triphylite (LiFePO4): calculated and measured properties

### Density
| source | value | notes |
|---|---|---|
| r²SCAN+rVV10 | 3.69 g/cm³ | calculated |
| r2SCAN meta-GGA | 3.64 g/cm³ | calculated |
| HSE06 hybrid DFT | 3.6 g/cm³ | calculated |
| DFT (PBEsol) | 3.669 g/cm³ | calculated |
| r²SCAN+U | 3.6 g/cm³ | calculated |
| measured | 3.58 g/cm³ | triphyline, Fe end member, specific gravity |
| measured | 3.44 g/cm³ | - |

### Néel temperature
| source | value | notes |
|---|---|---|
| r²SCAN+U | 6.9 K | calculated |
| measured | 50 K | from magnetic susceptibility and thermal expansion, on a single crystal |
| measured | 53 K | olivine |
| measured | 52 K | olivine, powder, SQUID magnetometry |

### Bulk modulus
| source | value | notes |
|---|---|---|
| r²SCAN+U | 100 GPa | calculated |
| r²SCAN+rVV10 | 105 GPa | calculated |
| measured | 106 GPa | olivine, powder, equation of state |
| measured | 99 GPa | olivine, powder, 300 K, equation of state from X-ray diffraction |